Computed values

SrMgCl4 (space group P2/c), temperature: 300 / r²SCAN / lattice thermal conductivity along the most conductive direction at 300 K (BTE, r2SCAN): 1.11 W/mK / lattice contribution to the thermal conductivity at 300 K (directional average, single isotope per element, r2SCAN + BTE): 0.92 W/mK / proportion of heat-carrying phonon scattering due to four-phonon interactions in an r2SCAN BTE calculation at 300 K: 16.0 % / phonon mean free path at 50% cumulative lattice thermal conductivity at 300 K (BTE, r2SCAN): 4.2 nm / κph,a (300 K, r2SCAN BTE): 0.89 W/mK / r2SCAN lattice thermal conductivity κL in the b direction at 300 K from the phonon Boltzmann equation: 0.78 W/mK
Th₂CN (space group R3̄m) / r²SCAN / energy width ΔE of the transparent range above the lowest plasmon resonance: 0.01 eV / energy width of the hyperbolic regime: 0.00 eV / CIELAB chroma C*ab: 18 / CIE 1976 lightness (L*): 62 / redness (a*): -7 / b*: 17
Nb₅S₂ (space group I4/mmm) / r²SCAN / energy width of the hyperbolic regime: 0.00 eV / CIELAB chroma C*ab: 5 / CIE 1976 lightness (L*): 80 / redness (a*): 0.00 / b*: 5 / minimum plasma frequency over polarization directions: 2.91 eV
RhBa₃O₅ (space group Immm) / r²SCAN (remark: the magnetic order is undecided) / net magnetization: 0.11 μB per atom
Sr2Co(SO3)3 (space group P-1) / r²SCAN+U / Debye velocity vD: 2.75 km/s / max. P-wave velocity VP over all directions: 5.60 km/s / lowest elastic wave velocity along any direction: 2.01 km/s / polycrystalline specific acoustic impedance ρv_L: 17.0 MRayl / κ_min (Cahill, 300 K): 0.83 W/mK
Al₂Ca₃Si₃O₁₂ (space group Ia3̄d) / r²SCAN0 / calculated band gap Eg: 8.34 eV
CoMnP (space group Pnma) / r²SCAN / formation energy: -0.64 eV atom⁻¹
ordered Sn₀.₇₅Ge₀.₂₅O₂ (space group P3₂21) / r²SCAN / D_calc: 4.88 g cm⁻³ / energy above the convex hull of competing phases: 323 meV atom⁻¹ / cohesive energy (E_coh): 4.57 eV atom⁻¹
Pt₂CsP₂ (space group C2/m) / r²SCAN / formation energy: -0.66 eV atom⁻¹
Hf2Ti2C3 (space group C2/m) / r²SCAN+rVV10 / formation energy: -0.99 eV atom⁻¹
V₃Ti₂Li₃O₁₀ (space group P1), temperature: 300 / Boltzmann equation in r²SCAN+U / r2SCAN+U BTE mode-averaged phonon linewidth normalized by frequency at 300 K: 8.08 %
Al₂PbBr₈ (space group C2/m), (100) face / r²SCAN+rVV10 / specific surface energy: 0.13 J/m2
Zn₂Hf₄O (space group C2/m) / r²SCAN, from the optical spectrum / Drude plasma frequency: 4.00 eV
magnesium dodecaboride (MgB₁₂) (space group Fm3̄m) / r²SCAN / average volume per atom: 7.9 Å³/atom
Mg2VWO6 (space group P1) / r²SCAN+U+rVV10, with HSE06's ε∞ / maximum phonon frequency ω_max at Γ (with NAC): 816 cm-1 / total bandwidth of hyperbolic dispersion: 417 cm-1
BiAl₂Sb (space group I4̄2d) / HSE06+D3 / calculated direct band gap: 1.51 eV / calculated band gap with SOC: 1.07 eV / D_calc: 5.46 g cm⁻³ / energy above the convex hull of competing phases: 41 meV atom⁻¹
chalcopyrite lithium aluminum telluride / r²SCAN+rVV10 / static k value: 7.6
In₃SbSe₆ (space group C2/m) / HSE / minimum direct CB1–CB2 splitting near the CBM (HSE06, up to 5 eV): 0.02 eV
LaCrO4Cl (space group C2/m) / r²SCAN+U with independent particles and r²SCAN+U's gap, where absorption reaches 1 per μm (remark: by direct transitions alone, 0.50 eV above the indirect gap) / photon energy at which the absorption coefficient reaches 1 μm⁻¹: 2.50 eV
BaAg2GeS4 (space group I-42m) / r²SCAN / average volume per atom: 23.7 Å³/atom; vs experiment: volume 23.36 Å³/atom (diffraction)
ordered CuBSe₀.₅S₁.₅ (space group C2), (111̄) face / r²SCAN+rVV10 / specific surface energy: 0.51 J/m2
Nb₁₀C₇ (space group C2/m) / r²SCAN / fraction of the positive contribution to thermal expansion canceled by modes with negative Grüneisen parameters at 300 K (r2SCAN): 0.00 % / direction-averaged CLTE at 300 K (full QHA with r2SCAN): 4.9 10⁻⁶/K
MoNa₃O₃F₃ (space group R3) / r²SCAN / formation energy: -2.64 eV atom⁻¹
Rh₃Y₇ (space group P6₃mc) / r²SCAN, with independent particles / imaginary refractive index k of the film at 365 nm: 2.78 / thin-film refractive index (n) at λ = 365 nm: 2.11
CuSbP₂Se₆ (space group R3̄) / HSE06, on the structure from r²SCAN+rVV10, of the electrons alone, at long wavelengths / birefringence at the HSE06 level: 0.772 / refractive index n (HSE06): 3.014
AlFe₃Tb₂ (space group P2₁) / r²SCAN (remark: 4f moments left out) / net magnetization: 0.00 μB per atom
calcium tungsten oxide (CaWO₄) (space group I4₁/a) / r²SCAN / modulus of rigidity (G): 38 GPa / Young's modulus of elasticity: 100 GPa; vs experiment: shear modulus 37.41 GPa (tetragonal, 293 K, Hill average of single-crystal elastic constants), Young's modulus 96 GPa
Bi₂BaO₆ (space group P3̄1m) / r²SCAN / bulk modulus B0: 77 GPa
CuPt-ordered GaAs₀.₅P₀.₅ / r²SCAN+rVV10 / D_calc: 4.79 g cm⁻³ / energy above the convex hull of competing phases: 10 meV atom⁻¹ / cohesive energy (E_coh): 3.64 eV atom⁻¹
LiKS (space group P6₃/mmc) / r²SCAN / D_calc: 1.90 g cm⁻³ / energy above the convex hull of competing phases: 52 meV atom⁻¹ / cohesive energy (E_coh): 3.17 eV atom⁻¹
Mg₂Cu₃O₅ (space group Cmmm) / r²SCAN+U with independent particles and r²SCAN+U's gap, where absorption reaches 1 per μm (remark: by direct transitions alone, 0.46 eV above the indirect gap) / photon energy at which the absorption coefficient reaches 1 μm⁻¹: 1.74 eV
AuCuS (space group Cmcm), (130) face / r²SCAN / specific surface energy: 0.37 J/m2